Formula; Symmetry; System; Theory; Remark; Result; experiment
CsCl-type TiRu; -; at 4.5 GPa; PBEsol; without LO-TO splitting; highest-frequency Γ mode without LO–TO splitting 241 cm⁻¹; -
LiAu₂; P3̄m1; -; PBEsol; -; average volume per atom 15.7 Å^3/atom; -
ScGe₂SbTe₅; P3m1; -0.5% uniaxial strain along [1-100]; rev-vdW-DF2; -; "lattice parameter a 4.199 Å; length of lattice vector c 17.09 Å; D_calc 6.026 g/cm3; mean NN distance 2.925 Å; shortest Sc–X distance (X in the first shell) 2.883 Å; maximum first-shell bond length around scandium 3.016 Å"; -
AlAs (aluminum arsenide); -; +6.75% shear strain between [110] and [001]; r2SCAN; -; calculated smallest direct gap 2.175 eV; unstrained AlAs (F-43m): smallest direct gap 3.1 eV (0 K, at zone centre)
B2 TiCu; Pm-3m; -; EAM (force field); without LO-TO splitting; highest-frequency Γ mode without LO–TO splitting 253 cm⁻¹; -
MgZnO₂; Cm; -1.5% uniaxial strain along [100]; PET-OMAD-S (machine-learned potential); -; "strain energy 0.917 meV/atom; tension-positive uniaxial stress -1.628 GPa"; -
Ti₂VCN₂; P3̄m1; -0.8% uniaxial strain along [0001]; PET-MAD-S 1.6 (machine-learned potential); -; "strain energy 0.637 meV/atom; tension-positive uniaxial stress -2.713 GPa"; -
NaTaS₃; R3c; -; PBEsol; -; formation energy per atom -0.96 eV atom⁻¹; -
C15 MgZn₂; Fd3̄m; -1% biaxial strain in the (001) plane; PET-OMAD-S (machine-learned potential); -; average volume per atom 15.7 Å^3/atom; unstrained MgZn2 (P63/mmc): volume 16.23 Å³/atom (diffraction)
MoReSe₄; P6̄m2; on the lattice of MoReS4; rVV10; -; electronic density of states at the Fermi level N(EF) 0.506 states/eV per atom; -
GaAlN₂; R3m; R3m order with 25% unlike pairs; PBEsol0; -; calculated bandgap energy 4.39 eV; -
BaSrTi₂O₆ (BST50); Pm; +2.25% uniaxial strain along [010]; HSE06; doubtful: the cells may differ in a second way, such as a distortion that only some of them made, so their differences needn't come from the stated change; calculated bandgap energy 3.25 eV; Ba0.5Sr0.5TiO3 (alloy, Pm-3m): optical gap 3.05 eV (film, spin-coated at 5500 rpm on Si(100), annealed 850 C, reflectance Tauc plot)
TiHfCN; R3m; +3.6% uniaxial strain along [0001], other dimensions held; PBE; -; "mean NN distance 2.234 Å; shortest Ti–X distance (X in the first shell) 2.198 Å; maximum first-shell bond length around titanium 2.256 Å"; -
ReSSe; P3m1; -; PBE+D3(BJ); -; bulk elastic modulus 49 GPa; -
NiPS₃ (nickel phosphorus trisulfide); C2/m; +1% biaxial strain in the (001) plane, other dimensions held; PBE+D3(BJ); -; "largest single-site spin moment (m_max) 1.092 μ_B; strain energy 1.880 meV/atom; average of the two in-plane principal stresses (tension taken as positive) 1.834 GPa"; unstrained NiPS3 (C2/m): ordered moment 1.05 μB (for Ni, by neutron diffraction)
AlPO₄ (aluminum phosphate); I4̄2m; -; SevenNet-0 (machine-learned potential); doubtful: it includes the strain energy of another functional's geometry; formation energy per atom -2.34 eV atom⁻¹; AlPO4 (P3221): formation enthalpy -1734 kJ/mol, or -2.995 eV/atom (298.15 K, HF solution calorimetry of Juza et al.)